Task: estimate the PBE+D3(BJ) result for Bi$_2$S$_3$Sb$_2$Te$_3$ (Cm, monoclinic) (remark: doubtful: the gap is so narrow that the bands may be crossed or inverted).
Answer: theoretical band gap 0.04 eV

Task: estimate the HSE06+D3(BJ) result for BiClO$_2$Sr (Cmcm, orthorhombic).
Answer: theoretical band gap 4.45 eV
As measured, BiClO2Sr (Cmcm) has a band gap of 3.5 eV (powder).

Task: estimate the PBE0@PBE result for the (11-20) surface of MgZnO2 (R3m) (9.8 Å film).
Answer: theoretical band gap 4.29 eV
In experiments on MgZnO2 (alloy, P63mc), the band gap is 4.5 eV (film).

Q: What does PBE+D3(BJ) give for the (11-20) surface of CdZnS2 (P3m1) (7.9 Å film)?
A: The theoretical band gap is 2.24 eV.

Q: What does HSEsol give for SnSi2Ge3 (Imm2)?
A: The theoretical band gap is 0.79 eV.

Q: What does hybrid DFT (HSE06) give for cubic TeZn(110) surface (12.9 Å film)?
A: The theoretical band gap is 2.63 eV.
In experiments on bulk TeZn (F-43m), the band gap is 2.26 eV (298 K).

Q: What does HSE06@PBE give for Ge2SSe (Pmc21)?
A: The theoretical band gap is 1.71 eV.
As measured, Ge2SSe (alloy, Pnma) has a band gap of 1.28 eV (optical absorption).

Q: What does DFT (LDA) give for a two-dimensional structure of BN (P-6m2, hexagonal) (5 layers)?
A: The theoretical band gap is 4.22 eV.
In the lab, BN (P-6m2) shows an optical gap of 5.83 eV (film, 1 layer, UV-vis absorption).

Task: estimate the rev-vdW-DF2 result for rock-salt LuS.
Answer: theoretical band gap 0.00 eV

Q: What does DFT-PBE give for intermetallic Ta$_2$VW$_3$(010) surface (Cmmm, orthorhombic) (4.5 Å film)?
A: The theoretical band gap is 0.00 eV.

Task: estimate the DFT (LDA) result for C$_2$MoSi(11-20) surface (P3m1, trigonal) (4.6 Å film).
Answer: theoretical band gap 0.00 eV

Task: estimate the DFT (r2SCAN) result for Ba4HfTiZr2O12 (I4/mmm).
Answer: theoretical band gap 2.87 eV

Task: estimate the DFT (LDA) result for the (010) surface of NiAuSn8 (C222) (5.7 Å film).
Answer: theoretical band gap 0.00 eV

Q: What does r2SCAN+rVV10 give for GaGe$_4$InSc$_2$Te$_{10}$ (P3m1, trigonal)?
A: The theoretical band gap is 0.00 eV.

Q: What does DFT (LDA) give for TiO2 (P63/mmc)?
A: The theoretical band gap is 3.38 eV.
In experiments on TiO2 (anatase, I41/amd), the band gap is 3.25 eV.

Task: estimate the DFT-PBE result for rock-salt RbH (Fm-3m).
Answer: theoretical band gap 2.92 eV
Experiment gives it a band gap of 4.91 eV (powder, optical transmission).

Task: estimate the PBE0 result for zinc-blende GaSb (F-43m, cubic).
Answer: theoretical band gap 1.26 eV
In the lab, it shows a band gap of 0.72 eV (zinc blende, 300 K, optical absorption).

Task: estimate the DFT-PBEsol result for a (110)-oriented surface of sinoite (N$_2$OSi$_2$) (18.8 Å film).
Answer: theoretical band gap 3.77 eV

Task: estimate the DFT-PBE result for a (100)-oriented surface of vanadium sulfide (VS$_2$) (P4$_2$/mnm, tetragonal) (8.5 Å film).
Answer: theoretical band gap 0.00 eV

Task: estimate the DFT (r2SCAN) result for a (11-20)-oriented surface of calcium manganese phosphide (CaMn$_2$P$_2$) (P-3m1, trigonal) (7.5 Å film).
Answer: theoretical band gap 0.00 eV

Q: What does HSE06@PBE give for AgGe$_2$InO$_6$ (R-3, rhombohedral)?
A: The theoretical band gap is 2.82 eV.

Task: estimate the DFT-PBEsol result for GeO$_4$Zr(100) surface (Cmmm, orthorhombic) (6.6 Å film).
Answer: theoretical band gap 1.60 eV

Q: What does r2SCAN+rVV10 give for η-AuSn$_4$(001) surface (Ccce, orthorhombic) (9.8 Å film)?
A: The theoretical band gap is 0.00 eV.

Q: What does HSE06@PBE give for the (001) surface of α-PbF2 (Pnma) (3.9 Å film)?
A: The theoretical band gap is 5.68 eV.
Experiment gives bulk PbF2 (cubic, Fm-3m) a band gap of 5.0 eV.

Task: estimate the LAK result for intermetallic Li$_8$Cd$_4$SnPd$_3$ (Pm-3m, cubic).
Answer: theoretical band gap 0.00 eV

Task: estimate the DFT-PBE result for the (001) surface of MgZn2O3 (Immm) (18.0 Å film).
Answer: theoretical band gap 0.85 eV
Measurements on MgZn2O3 (alloy, P63mc) find a band gap of 3.99 eV (film, optical transmission).

Q: What does DFT-PBE give for a slab cut parallel to the (101) plane of GeO$_2$ (about 7 Å thick, with Se for the outermost O)?
A: The theoretical band gap is 0.69 eV.

Q: What does DFT (r2SCAN) give for a two-dimensional structure of ordered Sb$_2$Se$_{1.5}$Te$_{1.5}$ (P2/m, monoclinic) (1 layer)?
A: The theoretical band gap is 0.42 eV.
As measured, bulk Sb2Se1.5Te1.5 (alloy) has an optical gap of 0.09 eV (optical properties).

Q: What does DFT-PBEsol give for ordered Ga$_{0.2}$Al$_{0.8}$P(100) surface (I-4, tetragonal) (4.3 Å film)?
A: The theoretical band gap is 0.69 eV.

Q: What does DFT (r2SCAN) give for the (11-20) surface of In2NAs (P3m1) (7.7 Å film)?
A: The theoretical band gap is 0.55 eV.

Task: estimate the DFT-PBEsol result for a (010)-oriented surface of titanium platinum silicide (TiPtSi$_2$) (Pmn2$_1$, orthorhombic) (11.3 Å film).
Answer: theoretical band gap 0.00 eV

Q: What does hybrid DFT (HSE06) give for a (110)-oriented surface of potassium aluminum titanium oxide (KAlTi$_2$O$_6$) (Amm2, orthorhombic) (4.3 Å film)?
A: The theoretical band gap is 4.86 eV.